According to PBEsol, Zr2WTiSi4 (Pm) has a density of states N(E) averaged over approximately EF ± 0.2 eV of 0.516 states/eV per atom. According to PBE, NiSi (nickel monosilicide) (P6₃/mmc) has a density of states N(E) averaged over approximately EF ± 0.2 eV of 0.447 states/eV per atom and a mean Fermi velocity ⟨vF⟩ of 7.049 10⁵ m/s. At the PBE+D3(BJ) level, TiSSe (P3m1) shows a density of states N(E) averaged over approximately EF ± 0.2 eV of 0.289 states/eV per atom, a Hill shear modulus of 23.78 GPa, a VRH Young's modulus of 59.74 GPa, an elastic tensor component C11 of 122.8 GPa, an elastic tensor component C12 of 26.01 GPa and an elastic tensor component C13 of 14.38 GPa. According to LDA, FeB-type TiSi (Pnma) (+3% biaxial strain in the (100) plane) has a density of states N(E) averaged over approximately EF ± 0.2 eV of 0.315 states/eV per atom, a strain energy of 23.39 meV atom⁻¹ and an average in-plane normal stress (+ tensile, − compressive) of 8.456 GPa. At the optB88-vdW level, TaNbC₂ (P4/mmm) ((110) biaxial strain, ε∥ = +2%, ε⊥ = 0) shows a density of states N(E) averaged over approximately EF ± 0.2 eV of 0.352 states/eV per atom and a mean Fermi velocity ⟨vF⟩ of 8.301 10⁵ m/s. According to WC, KTi₂CP (P4mm) has a density of states N(E) averaged over approximately EF ± 0.2 eV of 0.295 states/eV per atom. At the revPBE level, CoPt₂Ni (Cmmm) shows a density of states N(E) averaged over approximately EF ± 0.2 eV of 1.252 states/eV per atom, a mean Fermi velocity ⟨vF⟩ of 3.008 10⁵ m/s, a spin polarisation near the Fermi level of -64.45 % and a maximum spin magnetic moment on a single atom of 2.000 μ_B. According to LDA (VWN), ZrTi₂PdSi₄ (Pmmm) has a density of states N(E) averaged over approximately EF ± 0.2 eV of 0.641 states/eV per atom. At the r2SCAN+rVV10 level, β-Sn-type indium antimonide ((001) biaxial strain, ε∥ = +1%, ε⊥ = 0) shows a density of states N(E) averaged over approximately EF ± 0.2 eV of 0.394 states/eV per atom and a mean Fermi velocity ⟨vF⟩ of 12.46 10⁵ m/s. According to PBEsol, MgLuIn₃Zn₃ (P4̄m2) has a density of states N(E) averaged over approximately EF ± 0.2 eV of 0.382 states/eV per atom. At the PBE level, VNbO4 (Cmmm) (+1% biaxial strain in the (100) plane) shows a density of states N(E) averaged over approximately EF ± 0.2 eV of 0.583 states/eV per atom, a spin polarisation near the Fermi level of 87.40 %, a maximum spin magnetic moment on a single atom of 1.645 μ_B, a strain energy of 2.906 meV atom⁻¹ and an average in-plane normal stress (+ tensile, − compressive) of 4.311 GPa. According to LDA, NaSr₂CBr (P4mm) has a density of states N(E) averaged over approximately EF ± 0.2 eV of 0.358 states/eV per atom. At the PBEsol level, Fe₂PdNi (P3m1) shows a density of states N(E) averaged over approximately EF ± 0.2 eV of 0.972 states/eV per atom, a mean Fermi velocity ⟨vF⟩ of 2.944 10⁵ m/s, a spin polarisation near the Fermi level of -61.83 % and a maximum spin magnetic moment on a single atom of 2.683 μ_B. At the PBEsol level, tetragonal molybdenum dioxide shows a density of states N(E) averaged over approximately EF ± 0.2 eV of 0.535 states/eV per atom, a spin polarisation near the Fermi level of 32.06 % and a maximum spin magnetic moment on a single atom of 1.605 μ_B. At the PBEsol level, PdNiSi₂ (Pmc2₁) shows a density of states N(E) averaged over approximately EF ± 0.2 eV of 0.260 states/eV per atom. According to PBEsol, WGe₂ (tungsten digermanide) (I4/mmm) (uniaxial strain ε = +0.75% along [001]) has a density of states N(E) averaged over approximately EF ± 0.2 eV of 0.297 states/eV per atom, a mean Fermi velocity ⟨vF⟩ of 4.731 10⁵ m/s, a strain energy of 0.865 meV atom⁻¹ and a uniaxial stress σ (positive in tension) of 2.461 GPa. At the PBEsol level, LiNiGa2 (Fm-3m) (on the lattice of LiPtGa2) shows a density of states N(E) averaged over approximately EF ± 0.2 eV of 0.310 states/eV per atom, a mean Fermi velocity ⟨vF⟩ of 8.250 10⁵ m/s and a maximum spin magnetic moment on a single atom of 0.000 μ_B. According to TPSS, HfTiW2Mo2 (Imm2) (+2% biaxial strain in the (001) plane) has a density of states N(E) averaged over approximately EF ± 0.2 eV of 0.497 states/eV per atom. According to r²SCAN, B2 RuAl (Pm-3m) (at 6 GPa) has a density of states N(E) averaged over approximately EF ± 0.2 eV of 0.735 states/eV per atom, a mean Fermi velocity ⟨vF⟩ of 5.942 10⁵ m/s and a m.p. of 2918 K. In the lab, RuAl (Pm-3m) at ambient pressure shows a melting point of 2306 K. According to LDA, HfLu (P6̄m2) (lattice fixed to that of HfZr) has a density of states N(E) averaged over approximately EF ± 0.2 eV of 1.263 states/eV per atom and a mean Fermi velocity ⟨vF⟩ of 2.801 10⁵ m/s. At the PBEsol level, CdTiH3F3 (Pmmm) (+2.4% uniaxial strain along [010], other dimensions held) shows a density of states N(E) averaged over approximately EF ± 0.2 eV of 0.137 states/eV per atom, a spin polarisation near the Fermi level of 66.08 %, a maximum spin magnetic moment on a single atom of 0.320 μ_B, a strain energy of 4.534 meV atom⁻¹ and a uniaxial stress σ (positive in tension) of 4.501 GPa. According to PBEsol, MgTiSe₃ (Cm) has a density of states N(E) averaged over approximately EF ± 0.2 eV of 0.209 states/eV per atom. According to rSCAN, ScTa (P-3m1) has a density of states N(E) averaged over approximately EF ± 0.2 eV of 1.095 states/eV per atom and a mean Fermi velocity ⟨vF⟩ of 2.280 10⁵ m/s. According to LDA, Ge₂VSbTe₅ (P3m1) (under biaxial strain of -0.8% in the (0001) plane) has a density of states N(E) averaged over approximately EF ± 0.2 eV of 0.457 states/eV per atom, a spin polarisation near the Fermi level of 91.75 % and a maximum spin magnetic moment on a single atom of 1.956 μ_B.